Calculated properties

At the PBEsol level, FeSn4 (P4/mcc) (remark: without LO-TO splitting) shows a highest Γ-point phonon frequency of 259 cm-1.
At the vdW-DF-cx level, Mg6 O8 Pb1 (Fm-3m) shows a frequency of the lowest Γ-point optical mode (negative values denote imaginary frequencies) of 147.4 cm-1.
At the rSCAN level, Si (C2/m) shows an effective mass of electrons of 0.29 m_0. As measured, Si (Fd-3m) has an electron mass of 0.191 mₑ (the transverse mass).
According to HSE06+D3(BJ), ordered Zr0.75Ti0.25Se0.5Te1.5 (P2/m) (remark: doubtful: the average over energy may be far from the value at the Fermi level itself, and can even change the other way) has an electronic density of states near the Fermi level (within about 0.4 eV) of 0.181 states/eV per atom.
At the HSE06 level, H1 K1 P1 (P1) shows a formation energy from the elements of -0.36 eV atom⁻¹.
At the LDA level, Bi2 Cu3 K2 Rb1 (R-3m) shows a hole conductivity effective mass (directional harmonic mean) of 0.508 m_0.
According to PBEsol, La2 Mg1 O6 Ta1 (R-3) (ε_biax = -3% in the (11-20) plane) has an electronic density of states near the Fermi level (within about 0.2 eV) of 0.376 states/eV per atom, a total energy per atom referenced to zero strain of 21.33 meV/atom and a mean in-plane normal stress in the tension-positive convention of -9.529 GPa.
At the BEEF-vdW level, TiZr3Co4 (Pmmm) shows an electronic density of states near the Fermi level (within about 0.2 eV) of 1.132 states/eV per atom.
According to PBEsol, Au3 Bi1 In1 (P3m1) (ε_biax = +3% in the (0001) plane) has an electronic density of states near the Fermi level (within about 0.2 eV) of 0.355 states/eV per atom and a mean in-plane normal stress in the tension-positive convention of 3.453 GPa.
According to HSE06, Mo1 S4 Sr1 (I4_1/amd) has a formation energy from the elements of -1.02 eV atom⁻¹.
At the HSE06 level, Al3 Ge1 Sc2 Si1 (P-1) shows an electronic density of states near the Fermi level (within about 0.4 eV) of 0.249 states/eV per atom.
At the rVV10 level, C10H4Cl4N2O2 (C2/c) (at 4.5 GPa) shows a frequency of the lowest Γ-point optical mode (negative values denote imaginary frequencies) of 31.70 cm-1.
According to r2SCAN, RbGdSeS (P2/m) (on the lattice of CsGdSeS) has a θD^el of 219.7 K.
According to HSE06, Ba1 F2 (P4/nmm) (uniaxially strained by -0.5% along [110]) has a computed bandgap of 8.48 eV. When unstrained Ba1 F2 (cubic fluorite, Fm-3m) is measured, the band gap is 11.0 eV.
At the PBEsol level, In1 Sc1 Se2 (P-3m1) (lattice parameters set to ScInTe2 values) shows a Voigt–Reuss–Hill shear modulus of 12.33 GPa, a polycrystalline Young's modulus (Hill) of 30.52 GPa, an elastic stiffness c11 of 45.21 GPa, an elastic stiffness c12 of 7.51 GPa, an elastic stiffness c13 of 5.67 GPa and an elastic stiffness c33 of 46.28 GPa.
According to rVV10, C18H12N4 (P-1) (under an applied pressure of 1 GPa) (remark: doubtful) has a hole conductivity effective mass (directional harmonic mean) of 0.607 m_0.